r2SCAN run on Sc3GaN4 (I4/mmm), at 5 GPa finished: length of lattice vector a = 4.436 Å, lattice parameter c = 8.782 Å, mass per unit volume = 5.008 g cm⁻³, average nearest-neighbor distance = 2.187 Å, minimum first-shell coordination distance d_min of N = 2.164 Å, distance from N to its farthest first-shell neighbor = 2.227 Å
LDA run on Sn3Pb2Si3 (Amm2), at 2 GPa finished: min. optical phonon freq. at Γ (imag. as negative) = 22.82 cm⁻¹
PBEsol+U run on Cd1 Hg2 S1 Te3 Zn1 (Pm, monoclinic) (remark: doubtful: it includes the strain energy of another functional's geometry) finished: mixing enthalpy with respect to Amm2 CdHg2ZnTe4 and Amm2 CdHg2ZnS4 = 29.61 meV per atom
HSE06 run on Au2NiGa (P4/mmm), on the lattice of Ir2NiGa finished: min. optical phonon freq. at Γ (imag. as negative) = -31.46 cm⁻¹
rev-vdW-DF2 run on N1 O1 Sb1 (Cc, monoclinic), (001) in-plane biaxial strain of +1%, no out-of-plane cell relaxation (remark: doubtful: it relaxed to a cell whose proportions differ from the given one's by over 8%; without LO-TO splitting) finished: maximum zone-center phonon frequency (no LO-TO splitting) = 736 cm⁻¹
optB88-vdW run on HfTiSe2Te2 (P-3m1) finished: ΔH_f = -1.04 eV/atom
optB86b-vdW run on Cu1 Ir1 (P4/nmm, tetragonal) finished: elastic modulus C13 = 183.6 GPa, elastic modulus C33 = 242.9 GPa, elastic modulus C44 = 137.6 GPa, ν_VRH = 0.296, longitudinal sound speed in the polycrystalline material = 4.785 km/s, polycrystalline transverse sound velocity = 2.576 km/s
PBEsol run on fluorite-type radium difluoride finished: volume = 21.1 Å3/atom [lab value: volume 21.52 Å³/atom (diffraction)]